Computed values

rhombohedral Al₂GaAs₃ (#146) | GFN1-xTB (tight binding) | volume per atom 22.4 Å^3/atom
V₂AlC MAX phase (#194), ε_biax = -0.5% in the (112̄0) plane | DFT (r2SCAN) | volume per atom 11.7 Å^3/atom
cubic BaSi₂, uniaxially strained by +0.5% along [001] | DFT (r2SCAN) | volume per atom 25.6 Å^3/atom [experimental value: unstrained BaSi2 (P-3m1): volume 25.20 Å³/atom (diffraction)]
trigonal InGa₃Al₂Sb₆ (#156) | BLYP | volume per atom 33.2 Å^3/atom
trigonal In₃Ga₂AlAs₆ (#156) | DFT-PBEsol | volume per atom 25.4 Å^3/atom
hexagonal KNbS₂ (#187) | PET-MAD-S 1.6 (machine-learned potential) | volume per atom 20.1 Å^3/atom [experimental value: KNbS2 (P63/mmc): volume 19.65 Å³/atom (diffraction)]
monoclinic CuAuS₄Cl₂ (#5) | DFT (LDA) | volume per atom 21.0 Å^3/atom
monoclinic Al₂GaB₂P₅ (#8) | r2SCAN+rVV10 | volume per atom 16.5 Å^3/atom
TiPtS4 (P-3m1) | r2SCAN+D3(BJ) | volume per atom 19.1 Å^3/atom
Mg2HfO4 (C2/m) | DFT-PBEsol | volume per atom 12.8 Å^3/atom
trigonal GaAl₂PAs₂ (#156), pressurized to 4 GPa | PET-OMAD-S (machine-learned potential) | volume per atom 20.9 Å^3/atom
Ti2GeSi2 (Immm) | DFT-PBEsol | volume per atom 15.1 Å^3/atom
rhombohedral ordered Ba₀.₅Ca₀.₅Se (#166) | PET-OMAD-S (machine-learned potential) | volume per atom 30.0 Å^3/atom
orthorhombic Sr₂Au₃Ga (#25) | SCAN+rVV10 | volume per atom 24.4 Å^3/atom
scheelite-type SrWO₄ | TM | volume per atom 14.6 Å^3/atom
tetragonal Ti₈Mo₂NiPt (#139) | hybrid DFT (HSE06) | volume per atom 15.6 Å^3/atom
rhombohedral YNiZn₄ (#160) | DFT (r2SCAN) | volume per atom 15.6 Å^3/atom
cubic Zr₆PtIn (#200) | SCAN+rVV10 | volume per atom 20.8 Å^3/atom
trigonal TlGeSbI₆ (#149) | vdW-DF2 | volume per atom 45.6 Å^3/atom
kesterite-type Cu₂ZnGeS₄, ε_biax = +2% in the (100) plane | PET-OMAD-S+D3(BJ) (machine-learned potential) | volume per atom 17.8 Å^3/atom
monoclinic As₄S₅ (#11), pressurized to 1 GPa | PET-MAD-S 1.6+D3(BJ) (machine-learned potential) | volume per atom 23.7 Å^3/atom [experimental value: As4S5 (P21/m) at ambient pressure: volume 25.16 Å³/atom (diffraction)]
Mg3CdCu2 (P4/mmm) | hybrid DFT (HSE06) (remark: doubtful: it relaxed to a cell whose proportions differ from the given one's by over 8%) | volume per atom 17.6 Å^3/atom
BaMn2Bi2 (I4/mmm), at 1 GPa | BEEF-vdW | volume per atom 29.5 Å^3/atom
rhombohedral SrPtCuZn (#160), uniaxially strained by +1.6% along [11̄00] | DFT-PBEsol | volume per atom 21.1 Å^3/atom
cubic Ni₃Si (#221) | GFN1-xTB (tight binding) | volume per atom 12.6 Å^3/atom
orthorhombic BaGa₃In (#42) | DFT-PBEsol | volume per atom 23.7 Å^3/atom
monoclinic K₂Ba₂GaBO₆ (#8) | hybrid DFT (HSE06) | volume per atom 17.2 Å^3/atom
rhombohedral ordered ZnS₀.₂Se₀.₈ (#160), ε_biax = -1.2% in the (112̄0) plane | Stillinger-Weber (force field) | volume per atom 21.9 Å^3/atom
tetragonal YbNi₂Si₂ (#139), ε_biax = -1.5% in the (100) plane | DFT (r2SCAN) | volume per atom 14.4 Å^3/atom
orthorhombic Cu₂ZnSiSe₂Te₂ (#42), uniaxially strained by -1% along [001] | DFT-PBEsol | volume per atom 23.2 Å^3/atom
orthorhombic TiWGe₄ (#22) | PET-OMAD-S (machine-learned potential) | volume per atom 15.1 Å^3/atom
monoclinic W₂TiC₃ (#8) | PET-OMat-S (machine-learned potential) | volume per atom 10.5 Å^3/atom